Computed values

MS-B86bl run on trigonal MoPbO2 [P3m1] finished: calculated band gap = 0.00 eV
PBEsol run on hexagonal LuPo [P63/mmc] finished: lowest zone-centre optic mode frequency (negative when imaginary) = 73.16 cm-1
PBEsol run on SrIr3In2 [P6/mmm] finished: V/N = 19.8 Å³ per atom
AM05 run on tetragonal Hf2Ru [I4/mmm], using the Nb2Ru cell parameters finished: average DOS within approximately ±0.2 eV of the Fermi level = 0.846 states/eV per atom, Fermi-surface average of v_F = 3.908 10⁵ m/s
LDA run on trigonal ZrMo3S7Te [P3m1] finished: average DOS within approximately ±0.4 eV of the Fermi level = 0.178 states/eV per atom
PBEsol run on monoclinic ZrScFe7 [Cm] finished: calculated band gap = 0.00 eV
r²SCAN run on zinc-blende CdS, sheared by +0.75% between the [110] and [001] axes finished: electron band mass = 0.15 m_0 [experimental value: unstrained CdS (wurtzite, P63mc): electron mass 0.21 m_e (300 K)]
PET-OMat-S (machine-learned potential) run on trigonal Yb2O2S [P-3m1], pressurized to 3 GPa finished: compression modulus = 138 GPa
PBEsol+SOC run on orthorhombic Ti2Br5Cl [Amm2], using the Zr2Br5Cl cell parameters finished: average DOS within approximately ±0.2 eV of the Fermi level = 1.107 states/eV per atom, highest spin magnetic moment among all atomic sites = 0.438 μ_B, largest magnitude of the atomic orbital moment μ_L = 0.013 μ_B
AM05 run on cubic AuZn5 [F-43m] (remark: doubtful) finished: optical extinction coefficient at a wavelength of 589 nm = 6.053
PBEsol run on hexagonal Hf3PdCoAuAl3 [P-6] finished: V/N = 16.6 Å³ per atom
r²SCAN run on orthorhombic WSi2 [Cmcm] finished: V/N = 13.7 Å³ per atom [experimental value: WSi2 (I4/mmm): volume 13.48 Å³/atom (diffraction)]
r²SCAN run on BaPbSn2O6 [Pmm2] finished: first-shell Pb bond distance (max.) = 2.591 Å
LDA run on monoclinic C9H14Br6N2O4 [P21], using the C9H14Cl6N2O4 cell parameters (remark: doubtful) finished: reciprocal of the direction-averaged inverse hole effective mass = 6.190 m_0
r²SCAN run on orthorhombic GaNbO4 [Cmmm] finished: E_f = -2.53 eV/atom
r²SCAN run on Ta2N [P-31m], -1.2% uniaxial strain along [1-100] finished: V/N = 13.2 Å³ per atom
PET-OMat-S (machine-learned potential) run on Sc4RhCu2Sn [R-3m] finished: compression modulus = 89 GPa
rSCAN run on CoNi7Si2Ge2 [Pm], at 15 GPa finished: average DOS within approximately ±0.4 eV of the Fermi level = 0.415 states/eV per atom
TPSS run on rhombohedral GaAl4P4Sb [R3m] (remark: doubtful: the gap is so narrow that the bands may be crossed or inverted) finished: calculated minimum direct energy gap = 0.335 eV
r2SCAN50 run on trigonal Hg2SeTe [P3m1] finished: calculated minimum direct energy gap = 1.545 eV
SevenNet-l3i5 (machine-learned potential) run on CsKNaP [P-3m1] finished: compression modulus = 17 GPa
PBEsol run on orthorhombic Mg2Pb3S4Se [Imm2] finished: electron band mass = 0.80 m_0
HSE06 run on WMoS3Se, sheet, +2% uniaxial strain in its plane, at right angles to a shortest lattice vector, other dimensions held (remark: doubtful) finished: reciprocal of the direction-averaged inverse hole effective mass = 2.220 m_0
N12-SX run on rhombohedral LiScHf2O6 [R3] (remark: doubtful) finished: reciprocal of the direction-averaged inverse hole effective mass = 2.122 m_0